DFT results

1. MgCuInS3 in Cm: MACE-MPA-0 (machine-learned potential) bulk modulus 59 GPa
2. KLaSSe in R3m: PET-OMat-S (machine-learned potential) bulk modulus 34 GPa
3. Cs2PtH4 in I4/mmm: GGA-PBEsol bulk modulus 14 GPa
4. RhNiAl2 in Fm-3m: LDA bulk modulus 201 GPa
5. CsRbLiInH6 in P3m1: PET-OMat-S (machine-learned potential) bulk modulus 15 GPa
6. SrLuCo4Ge4 in Cmmm: HSEsol bulk modulus 131 GPa
7. NbWSeTe3 in P3m1: rVV10 bulk modulus 40 GPa
8. Sc2O3 in R-3: r²SCAN bulk modulus 152 GPa; vs expt.: Sc2O3 (Ia-3): bulk modulus 189 GPa (powder, equation of state)
9. B2Ga2Al3P7 in R3m: GFN1-xTB (tight binding) bulk modulus 87 GPa
10. Mn6Se4TeS in Cm: PET-OMat-S (machine-learned potential) bulk modulus 44 GPa
11. Ba2Mg3Zn in R-3m: HSEsol bulk modulus 24 GPa
12. Ta3Nb2 in R-3m: PET-OMat-S (machine-learned potential) bulk modulus 178 GPa
13. Sr2Ru4Ge2AsP in Amm2: MACE-MPA-0 (machine-learned potential) bulk modulus 68 GPa
14. Cd3Hg2S4Te in Imm2: GGA-PBEsol bulk modulus 56 GPa
15. VNi in P21/m: SevenNet-l3i5 (machine-learned potential) bulk modulus 204 GPa
16. Ti3Cu in Fm-3m: GGA-PBEsol bulk modulus 114 GPa
17. CsCaP in P4/nmm: GGA-PBEsol bulk modulus 24 GPa
18. Ba4MgCd in P4/mmm: HISS bulk modulus 13 GPa
19. KRb3Br3ClF4 in Amm2: SevenNet-l3i5 (machine-learned potential) bulk modulus 16 GPa
20. AlInN2 in P-4m2: GGA-PBEsol bulk modulus 166 GPa
21. La6Zn4AlIn in I4/mmm: GGA-PBEsol bulk modulus 53 GPa
22. CsKNa2Se2 in P4mm: GGA-PBEsol bulk modulus 21 GPa
23. Mo3Cr5 in P4/mmm: GGA-PBEsol bulk modulus 276 GPa
24. Zn2ScSn in P4/mmm: GGA-PBEsol bulk modulus 84 GPa
25. Ag2AlBTe3Se in P1: GGA-PBEsol bulk modulus 58 GPa
26. Ru2Ir3Ag in P4/mmm: MACE-MPA-0 (machine-learned potential) bulk modulus 255 GPa
27. AuAlSeS in Pma2: rVV10 bulk modulus 27 GPa
28. Hg2MnZnS2Se2 in P1: MACE-MPA-0 (machine-learned potential) bulk modulus 47 GPa
29. Ti2NbAu in Fm-3m: GGA-PBEsol bulk modulus 164 GPa
30. PbMg2CdZn2Se6 in Cm: GGA-PBEsol bulk modulus 43 GPa
31. TiRh2Ni in P4/mmm: SevenNet-l3i5 (machine-learned potential) bulk modulus 210 GPa
32. BaBi in P-6m2: LDA bulk modulus 31 GPa